First-principles data

According to DFT (LDA), a (111)-oriented film of Mg2Si (~15 Å thick, outermost Mg replaced by Be) has a calculated lowest direct bandgap of 0.872 eV.
According to HSE06@PBE, AlGa5As6(0 1 0) surface (Cm, monoclinic) (film thickness 18.3 Å) has a calculated lowest direct bandgap of 1.424 eV.
At the HSE06@PBE level, a two-dimensional structure of GaInSe2 (R3m, rhombohedral) (layer count 4) shows a calculated lowest direct bandgap of 1.183 eV.
At the PBE+D3(BJ) level, CuPt-ordered AlGaAs2 shows a calculated lowest direct bandgap of 0.641 eV.
At the BLYP level, TiZrPb2O6 (Amm2, orthorhombic) shows a calculated lowest direct bandgap of 2.335 eV.
At the hybrid DFT (HSE06) level, FeMg2SrH8(10-10) surface (P-3m1, trigonal) (film thickness 11.7 Å) (remark: doubtful) shows a calculated lowest direct bandgap of 3.871 eV.
At the DFT (PBE) level, tetragonal zircon VBiO4(1 1 0) surface (I41/amd, tetragonal) (film thickness 10.5 Å) shows a calculated lowest direct bandgap of 2.571 eV.
At the DFT (PBE) level, the (10-10) surface of wurtzite ZnO (P63mc) (11.4 Å film) shows a calculated lowest direct bandgap of 0.906 eV. Experiment gives bulk ZnO (P63mc) a band gap of 3.35 eV (300 K).
At the DFT (PBE) level, ZnMgO2 (R-3m, rhombohedral) shows a calculated lowest direct bandgap of 3.022 eV. In experiments on ZnMgO2 (alloy, P63mc), the band gap is 4.5 eV (film).
According to rSCAN, chalcopyrite ZnSiAs2 (I-42d) has a calculated lowest direct bandgap of 1.397 eV. When ZnSiAs2 (I-42d) is measured, the smallest direct gap is 2.12 eV (chalcopyrite, 300 K, A transition, pseudodirect material).
At the r2SCAN+D3(BJ) level, a two-dimensional structure of BiSb3Se2Te4 (Cm, monoclinic) (number of layers: 1) shows a calculated lowest direct bandgap of 1.140 eV.
According to DFT (LDA), chalcopyrite GaCuSe2(1 1 0) surface (film thickness 5.9 Å) has a calculated lowest direct bandgap of 0.942 eV. In the lab, bulk GaCuSe2 (chalcopyrite, I-42d) shows a band gap of 1.7 eV.
At the DFT (PBEsol) level, rutile SnO2(0 0 1) surface (P42/mnm, tetragonal) (film thickness 8.0 Å) shows a calculated lowest direct bandgap of 0.617 eV. Measurements on bulk SnO2 (P42/mnm) find a band gap of 3.6 eV (bulk).
According to MS2, GeSi2 (C2/m) has a calculated lowest direct bandgap of 1.502 eV.
According to DFT (PBEsol), ilmenite-type NbLiO3(0001) surface (R-3, rhombohedral) (film thickness 4.7 Å) has a calculated lowest direct bandgap of 4.074 eV. When bulk NbLiO3 (R3c) is measured, the smallest direct gap is 3.8 eV (single crystal, optical absorption).
According to HSEsol, rocksalt SnTe has a calculated lowest direct bandgap of 0.218 eV. As measured, it has a band gap of 0.18 eV.